DFT results

* TaMn2 (P63/mmc): rVV10 ΔH<sub>f</sub> -0.3 eV per atom; vs measured: formation enthalpy -43.51 kJ/mol (C14 Laves, MgZn2-type, high-temperature direct synthesis calorimetry)
* pyrite FeS<sub>2</sub> (Pa-3): rev-vdW-DF2 computed direct band gap 0.42 eV